First-principles data

crystal; space group; case; lab value; method; remark; result
InAlAsSb; Cm; neutral Sb vacancy (site 4 of 4), 32-atom cell, from the pure elements; -; rMS-RPBEl; doubtful: it includes the strain energy of another functional's geometry; ΔE_f 2.0 eV
Rb2MgCl2I2; I4/mmm; (100) surface, 12.7 Å film; -; mBEEF; doubtful: it includes the strain energy of another functional's geometry; γ_surf 0.2 J m⁻²
Cs2NaFeCl6 double perovskite (110) surface; Fm-3m, cubic; t_film = 10.9 Å; -; SevenNet-0 (machine-learned potential); -; γ_surf 0.2 J m⁻²
monoclinic Sn2Si5C; Cm, monoclinic; -; -; r2SCAN; -; "lattice constant a 12.58 Å; b-axis lattice constant 3.871 Å; lattice constant c 6.746 Å; ρ 3.993 g cm⁻³; ⟨d_NN⟩ 2.202 Å; conventional-cell β 99.26 °"
trigonal ZrTa3Al2C2 (11-20) surface; P3m1, trigonal; t_film = 7.8 Å; -; r2SCAN; -; "⟨d_NN⟩ 2.282 Å; height difference between the highest and lowest nuclei in the film 6.671 Å; shortest interatomic distance 2.035 Å"
perovskite CaTiO3; Pnma, orthorhombic; Co dopant on a Ca site (Co_Ca), substitution level 1/8; undoped CaTiO3 (orthorhombic perovskite, Pnma): band gap 3.5 eV; HSE06; doubtful; theoretical largest spacing between adjacent energy levels near the Fermi level 3.356 eV
orthorhombic Mg2PtPd3 (100) surface; Cmmm, orthorhombic; t_film = 4.0 Å; -; PET-OMat-S (machine-learned potential); -; γ_surf 1.4 J m⁻²
ZnSe; R3m; (11-20) surface, 6.0 Å film; ZnSe (F-43m): electron affinity 4.09 eV (300 K); r2SCAN; -; conduction band minimum below the vacuum level 3.4 eV
orthorhombic SbPS4 (110) surface; C222_1, orthorhombic; t_film = 5.4 Å; -; PBEsol; -; theoretical energy band gap 2.0 eV
trigonal ordered Mg0.25Cd0.75Se0.25Te0.75; P3m1, trigonal; -; -; HSE06; -; formation enthalpy -0.7 eV per atom
KFeMo2O8; P-3m1; (10-10) surface, 14.8 Å film; -; vdW-DF2; -; theoretical energy band gap 0.6 eV
D019 MoIr3; -; Ag dopant on an Ir site (Ag_Ir), substitution level 1/18; -; r²SCAN+SOC; -; density of electronic states g(E) within roughly 0.4 eV on either side of the Fermi level 0.651 states/eV per atom
orthorhombic ordered Cs0.5Li0.5I; Immm, orthorhombic; neutral Cs monovacancy (V_Cs), relative to the pure elements, supercell of 32 atoms; -; r2SCAN; -; ΔE_f 4.6 eV
Bi4Sb2S2Te7; -; Cd dopant on a Bi site (Cd_Bi) (site 2 of 4) in a sheet, 12.5% Cd-doped; -; PBEsol; doubtful; workfunction 5.4 eV
rhombohedral NaYSSe (11-20) surface; R3m, rhombohedral; t_film = 4.0 Å; -; vdW-DF3-opt2; -; conduction band minimum below the vacuum level 3.0 eV
Sr4Cu3AgZn2; Cm; -; -; PBEsol; -; atomic volume 24 Å³/atom
Cd4SiSe6; Cc; -; band gap 1.74 eV (single crystal, direct, photocurrent quantum yield spectra); HSE06; -; "theoretical largest spacing between adjacent energy levels near the Fermi level 1.780 eV; theoretical HOMO-LUMO gap 1.780 eV"
monoclinic Ir2NiGe4; C2/m, monoclinic; -; -; r2SCAN; -; atomic volume 17 Å³/atom
FeCo5Al4; P4/mmm; (110) surface, 8.0 Å film; -; PET-OMat-S (machine-learned potential); -; γ_surf 2.1 J m⁻²
Cd2ZnS3; Cm; -; -; LDA; -; atomic volume 22 Å³/atom
MgZr6Sn; P-6m2; -; -; r2SCAN; -; "density of electronic states g(E) within roughly 0.4 eV on either side of the Fermi level 0.847 states/eV per atom; G_Hill 45.93 GPa; aggregate Young's modulus Y (VRH) 118.6 GPa; second-order elastic constant C11 154.0 GPa; second-order elastic constant C12 69.47 GPa; second-order elastic constant C13 56.38 GPa"
monoclinic Cd4Zn4SeO7; Cm, monoclinic; middle pair; -; r2SCAN; -; pairwise interaction energy ΔE_int (positive = repulsive) -0.910 eV
trigonal Hf3Co2NiSi3 (11-20) surface; P3m1, trigonal; t_film = 5.9 Å; -; SevenNet-l3i5 (machine-learned potential); -; γ_surf 1.6 J m⁻²
rhombohedral CoOsF6 (11-20) surface; R-3, rhombohedral; t_film = 10.4 Å; -; r2SCAN; -; IP 6.7 eV